AuCoCuSn (space group Pmmm, #47) by GGA-PBEsol -> density of states within about 0.4 eV of the Fermi level 0.623 states/eV per atom, shear modulus (Hill average) 51.02 GPa, Young's modulus (Hill average) 138.6 GPa, highest zone-centre vibration of the computed cell 213.9 cm⁻¹, Poisson's ratio (Hill average) 0.359, longitudinal speed of sound in a polycrystal 4.304 km/s
Ru3Sb2Ti2 (space group R3m, #160) by DFT-LDA (remark: doubtful: it includes the strain energy of another functional's geometry) -> energy of formation -0.6 eV per atom
ZnSbP (space group R3m) by DFT-LDA -> density of states within about 0.4 eV of the Fermi level 0.318 states/eV per atom
Co3Ir3Ti2 (space group R-3m, #166), m/n superlattice, m = 1, n = 1 by DFT-LDA -> density of states within about 0.4 eV of the Fermi level 1.097 states/eV per atom
AlGaInN4Sc (space group Pm, #6), m/n superlattice, m = 1, n = 1 by GAM -> median energy of the optical transitions 5.953 eV
In2O3 (space group P-3m1, #164) by r²SCAN -> volume 12 Å³ per atom [expt.: In2O3 (R-3c): volume = 12.61 Å³/atom (diffraction)]
BiCaO4Sb (space group Cm, #8), m/n superlattice, m = 1, n = 1 by DFT-LDA -> calculated band gap 1.9 eV
NiO4Pt (space group P-3m1, #164), m/n superlattice, m = 2, n = 2 by EV93 -> mean electron mass 1.47 electron masses
Ag2AuNi (space group R3m, #160) by DFT-LDA -> density of states within about 0.4 eV of the Fermi level 0.824 states/eV per atom, spin polarisation near the Fermi level -16.50 %, largest spin moment on one atom 0.183 μB
Co2Si2Zr (space group I4/mmm, #139) by BLYP -> calculated band gap 0.0 eV
C2Hf4SeTe (space group R3m, #160), m/n superlattice, m = 1, n = 1 by r²SCAN -> energy of formation -1.1 eV per atom
Si2SnGe (space group P-4m2), 3 + 3 superlattice by MACE-MPA-0 (machine-learned potential) -> volume 24 Å³ per atom
Ag2Al4CoNi (space group Pmmm, #47) by rVV10 -> volume 14 Å³ per atom
Co4MgZr (space group F-43m, #216) by PET-OMat-S (machine-learned potential) -> shear modulus (Hill average) 51.67 GPa, Young's modulus (Hill average) 137.4 GPa, elastic constant C11 189.8 GPa, elastic constant C12 106.9 GPa, elastic constant C44 59.90 GPa, Poisson's ratio (Hill average) 0.330
VCoSiGe (space group Pmm2), 1 + 1 superlattice by DFT-LDA (remark: doubtful: it includes the strain energy of another functional's geometry) -> energy of formation -0.4 eV per atom
NaCuMnSe2 (space group P3m1) by vdW-DF-C09 -> largest spin moment on one atom 4.380 μB